Q: What does r2SCAN meta-GGA give for a (021) slab of orthorhombic LuCuGa₂ (Cmcm)?
A: The work function is 3.48 eV.

Task: estimate the r2SCAN meta-GGA result for a (102) slab of tetragonal HgPb₃ (P4/mmm).
Answer: work function 3.90 eV

Task: estimate the r2SCAN meta-GGA result for the (10-10) surface of Ir3Zn (P63/mmc).
Answer: surface energy 1.87 J/m²

Task: estimate the r2SCAN+rVV10 result for monoclinic Pd₄PbSnBi₂ (Cm).
Answer: elongation of the equilibrium shape 1.04, flatness of the equilibrium shape 1.14, share of the equilibrium shape on its main form of face 47 %, mean surface energy of the equilibrium shape 0.849 J/m², formation energy of a 5 nm particle -0.190 eV per atom and sphericity of the equilibrium shape 0.90

Task: estimate the r2SCAN meta-GGA result for NbNiB3 (Cmcm).
Answer: formation energy -0.54 eV per atom

Task: estimate the r2SCAN meta-GGA result for a (102) slab of tetragonal CoNiAl₂ (P4/mmm) (slab: large).
Answer: adsorption energy of O by r2SCAN -0.81 eV

Task: estimate the r2SCAN+rVV10 (on a learned potential's structures, which DFT didn't relax again where its forces were small, with any size correction from that potential's own relaxations) result for tetragonal bismuth oxychloride.
Answer: migration barrier for Cl by vacancies along the easiest path 0.762 eV

Q: What does r2SCAN+rVV10 give for triclinic Cu₂ZnGeTeS₃ (P1)?
A: The flatness of the equilibrium shape is 1.075.

Q: What does r2SCAN meta-GGA give for orthorhombic Rh₁₃Cu₃ (Amm2)?
A: The density is 11.83 g/cm³, the energy above competing phases is 50 meV/atom, the cohesive energy is 5.10 eV/atom and the states at Fermi level is 1.25 per eV per atom.

Q: What does HSE06 hybrid DFT give for YSbSe3 (Pnma)?
A: The theoretical band gap is 1.35 eV.

Q: What does HSE06 hybrid DFT give for ZnGa2GeN4 (Pmn21)?
A: The theoretical band gap is 3.23 eV.
In experiments on ZnGa2GeN4 (alloy, P63mc), the band gap is 3.02 eV.

Q: What does the study of doping limits (r2SCAN, against HSE06's band edges) give for rhombohedral lanthanum aluminate (R3̄c)?
A: The n-type doping limit below the conduction-band bottom is 0.12 eV and the p-type doping limit above the valence-band top is 0.91 eV.

Task: estimate the r2SCAN+rVV10 result for cubic RhInSb (F4̄3m).
Answer: net magnetic moment 0.00 μB per atom

Q: What does r2SCAN meta-GGA give for the (010) surface of Y2Co3Al9 (Cmcm) (no spin)?
A: The surface energy is 1.73 J/m².

Q: What does r2SCAN meta-GGA give for YSc2N3 (C2/m)?
A: The density is 4.89 g/cm³, the energy above competing phases is 57 meV/atom and the cohesive energy is 6.47 eV/atom.

Q: What does r2SCAN meta-GGA give for interstitial oxygen (Oᵢ) in triclinic Mg₄ZrN₄ (P1̄)?
A: The volume that one added O atom takes up is -2.8 Å³ and the change of the cell's net moment with one O atom added is 0.00 μB.